Q: What does rVV10 give for SnSe2 in R-3m (at 6 GPa)?
A: The cell volume per atom is 24.3 Å3/atom.
Experimentally, SnSe2 (P-3m1) at ambient pressure has a volume of 25.74 Å³/atom (diffraction).

Q: What does GFN1-xTB (tight binding) give for Ga5NP3As in R3m, rhombohedral?
A: The cell volume per atom is 20.9 Å3/atom.

Task: estimate the r²SCAN result for BiLi4RbCsSb in Pmm2, orthorhombic.
Answer: cell volume per atom 31.8 Å3/atom

Q: What does r²SCAN give for GdInAl3 in I4mm (remark: not the ground state)?
A: The cell volume per atom is 21.5 Å3/atom.